First-principles data

orthorhombic manganese metagermanate (space group Pnma); r2SCAN+U; volume: 9.7 Å³ per atom [experimental value: MnGeO3 (Pbca): volume = 12.20 Å³/atom (diffraction)]
tetragonal AgYTe₂ (space group P4̄2₁m); HSE06; volume: 29.9 Å³ per atom
monoclinic Ca₂SnVO₆ (space group P2₁/c); r2SCAN+U; volume: 11.6 Å³ per atom
cubic Cs₂Co₂O₅ (space group P4̄3m); r2SCAN+U; volume: 22.2 Å³ per atom
La3NS3 (space group Pnma); r2SCAN; volume: 24.3 Å³ per atom
cubic Sr₂FeTiO₆ (space group Fm3̄m); r2SCAN+U; volume: 11.7 Å³ per atom
trigonal Mn(CN₂)₂ (space group P3̄m1); r2SCAN+rVV10; volume: 11.2 Å³ per atom
cubic CsHgBr₃ (space group Pm3̄m); r2SCAN+rVV10; volume: 34.2 Å³ per atom [experimental value: volume = 38.42 Å³/atom (diffraction)]
HfSi2N4 (space group I-4); PBE; volume: 12.1 Å³ per atom
tetragonal BaPb₂MgF₈ (space group P4mm); HSE06; volume: 15.4 Å³ per atom
monoclinic Rb₂Li₂SnO₄ (space group P2₁/c); r2SCAN; volume: 16.6 Å³ per atom
trigonal Li₃SbTe₃ (space group P31m); r2SCAN+rVV10; volume: 34.7 Å³ per atom